r²SCAN predicts that V2NiCu (P21/m) has a largest atom-resolved magnetic moment of 1.72 Bohr magnetons, a μ0M of 0.00 T and a magnitude of the spin polarization at the Fermi level of 0.00 %.
r2SCAN+U gives MgFeHfVO6 (R3) a formation energy per atom of -2.79 eV/atom.
r²SCAN predicts that MnNb2N3 (Cmcm) has a ρ of 7.44 g/cc, a signed distance to the hull of all other phases (positive above) of 15 meV per atom, a cohesive energy Ec of 6.16 eV/atom and an electronic DOS g(EF) of 0.08 per eV per atom.
r2SCAN+U gives spinel MnO2 a largest atom-resolved magnetic moment of 2.70 Bohr magnetons and an energy by which FM order is favored over the best competing order of 5 meV per magnetic atom. As measured, MnO2 (rutile, P42/mnm) has an ordered moment of 2.34 μB (for Mn, neutron scattering).
r2SCAN+rVV10 predicts that Na3LiCd2Bi2O (Immm) has a magnetization M of 0.00 μB per atom.
r²SCAN predicts that Gd3In5O12 (R-3) (remark: the magnetic order is undecided) has a magnetization M of 0.00 μB per atom.
r²SCAN predicts that NbMn2Rh3 (P-6m2) has a magnetization M of 0.00 μB per atom.
r²SCAN gives Cs2HgSn (I-4c2) an average volume per atom of 47.0 Å³/atom.
r2SCAN+rVV10 gives Mg5Be7As8 (C2/m) a shear modulus of 49 GPa and an elastic modulus of 123 GPa.
r2SCAN+rVV10 gives AgSbTe3 (C2/m) a magnetization M of 0.00 μB per atom.
r²SCAN gives Pu5AgHg2 (I4/mcm) a largest atom-resolved magnetic moment of 5.44 Bohr magnetons, a μ0M of 1.65 T, a magnitude of the spin polarization at the Fermi level of 54 % and an energy by which FM order is favored over the best competing order of 5 meV per magnetic atom.
r2SCAN+rVV10 predicts that HgZn2Te3 (Cc) has an average volume per atom of 30.1 Å³/atom.
the RPA on formation and cohesion (on r2SCAN's orbitals) predicts that Zr4PtSi4 (P21/c) (remark: from hcp Zr) has an E_f (RPA) of -0.84 eV/atom.
r²SCAN gives MnGeO4 (Pmma) an average volume per atom of 9.2 Å³/atom.
r2SCAN+rVV10 predicts that ScAs3S6 (P63) has a magnetization M of 0.00 μB per atom.
r²SCAN gives HfW2O6 (P21/c) a ρ of 10.23 g/cc, a signed distance to the hull of all other phases (positive above) of 23 meV per atom, a cohesive energy Ec of 7.02 eV/atom and an electronic DOS g(EF) of 0.09 per eV per atom.